Formula, Symmetry, Case, Theory, Remark, Result, experiment
Pd12CuAu6, R-3, -, r²SCAN, -, magnitude of the Au quadrupole coupling constant 13.6 MHz; highest Au NQR frequency 7.59 MHz, -
orthorhombic ZnNiMn, "Imm2, #44", -, r²SCAN + SOC, -, Mn orbital magnetic moment (spin quantization axis along a) 0.014 Bohr magnetons; m_orb(Mn) for M ∥ b 0.014 Bohr magnetons, -
MnAuSe2, R-3m, -, r²SCAN, -, magnitude of the Au quadrupole coupling constant 541 MHz; highest Au NQR frequency 270 MHz, -
NiPd7, Fm-3m, -, r²SCAN, -, ΔE_hull 16 meV/atom; E_coh 4.16 eV atom⁻¹; D(EF) 1.14 per eV per atom; γ_bare 21.60 mJ/(mol K²); volumetric mass density 11.44 g/cm3, -
rhombohedral MnEuLi3N3, "R-3, #148", -, r²SCAN shifted to the HSE06 gap, -, direct-transition absorption coefficient α(589 nm) 13 per μm, -
Ta3N5(110)/trigonal GeO2(10-10), -, -, r²SCAN+rVV10, -, W_sep 1.91 J/m^2; interface dipole (ID) -0.97 eV, -
LaOBr, P4/nmm, on the r2SCAN structure, G0W0 from PBE, -, calculated band gap Eg 6.03 eV, "band gap 5.35 eV (powder, diffuse reflectance)"
orthorhombic Ni2CoMo, "Cmcm, #63", -, r²SCAN + SOC, -, m_orb(Mo) for M ∥ b 0.003 Bohr magnetons; m_orb(Ni) for M ∥ b 0.012 Bohr magnetons; Co orbital magnetic moment (spin quantization axis along a) 0.047 Bohr magnetons, -
Cs2LiNpCl6, Fm-3m, -, r²SCAN+rVV10, -, cell volume per atom 29.3 Å³ per atom, -
hexagonal Al3IrSc2, "P63/mmc, #194", -, r²SCAN, -, electric field gradient Vzz at Ir 3.13 ×10²¹ V/m²; asymmetry parameter of the electric field gradient at Ir 0.00, -
rhombohedral Ca4C3S, "R3m, #160", -, r²SCAN+rVV10, -, plasma frequency 0.53 eV; Fermi-surface rms average of vF 2.06 ×10⁵ m/s; product of electrical resistivity ρ and carrier mean free path λ 382 ×10⁻¹⁶ Ω m²; lowest plasma frequency ωp 0.36 eV; ħω_p (max) 0.60 eV; ρ0λ along the best axis 298 ×10⁻¹⁶ Ω m², -
R-3m YOF(0001) on I4/mmm Bi2O2Se(101), -, -, r²SCAN+rVV10 with HSE06 band edges, -, conduction band discontinuity ΔEc (positive if higher in the film) 2.92 eV, -
monoclinic RuCs4O5, "C2, #5", -, r²SCAN, -, max. atomic-sphere spin moment ms 0.87 Bohr magnetons, -
monoclinic NbO2F, "Cc, #9", -, r²SCAN, -, per-axis rms displacement of Nb atoms from equilibrium at 298 K 0.070 Å; per-axis rms displacement of O atoms from equilibrium at 298 K 0.109 Å; per-axis rms displacement of F atoms from equilibrium at 298 K 0.121 Å, -
monoclinic AuSrTeO6, "C2, #5", -, r²SCAN, -, electric field gradient Vzz at Au -9.64 ×10²¹ V/m²; asymmetry parameter of the electric field gradient at Au 0.72, -
rhombohedral CuAlO2(01-12)/CaMg2Bi2(0001) heterojunction, -, -, r²SCAN+rVV10 with HSE06 band edges, this method missed its lab check, conduction band discontinuity ΔEc (positive if higher in the film) -0.11 eV, -